MgCdHg2Te4 [No. 160], aluminum-for-cadmium substitution, on 1 of 4 sublattice sites / HSE / calculated maximum bandgap in the neighbourhood of the Fermi energy 0.511 eV / calculated E_LUMO − E_HOMO 0.000 eV
Ca3C3Cl2 [Cmcm], Sr substituting for Ca (8-fold site), 1 in 12 / B3PW91 / calculated maximum bandgap in the neighbourhood of the Fermi energy 2.434 eV / calculated E_LUMO − E_HOMO 2.434 eV
orthorhombic BeSiN2 [Pna21], In substituting for Be, 1 in 8 / HSE / calculated maximum bandgap in the neighbourhood of the Fermi energy 4.109 eV / calculated E_LUMO − E_HOMO 1.256 eV / total spin magnetic moment of the cell 1 μB / largest atomic spin magnetic moment 0.096 μB
ε-InSe / HSE / calculated maximum bandgap in the neighbourhood of the Fermi energy 1.170 eV / calculated E_LUMO − E_HOMO 1.170 eV; vs experimental value: band gap 1.31 eV (4 K, near-band-edge photoluminescence peak)
SrAuSbTe3 [No. 11] / HSE12 / calculated maximum bandgap in the neighbourhood of the Fermi energy 1.090 eV / calculated E_LUMO − E_HOMO 1.090 eV
Al2PSb [No. 160] / HSE / calculated maximum bandgap in the neighbourhood of the Fermi energy 1.054 eV / calculated E_LUMO − E_HOMO 1.054 eV
Hf2TiGeO8 [Pmmm] / HSE / calculated maximum bandgap in the neighbourhood of the Fermi energy 3.530 eV / calculated E_LUMO − E_HOMO 3.530 eV
GaAl3PSb3 [No. 6], silicon-for-aluminum substitution (site 1 of 3), on 1 of 12 sublattice sites / HSE / calculated maximum bandgap in the neighbourhood of the Fermi energy 0.806 eV / calculated E_LUMO − E_HOMO 0.000 eV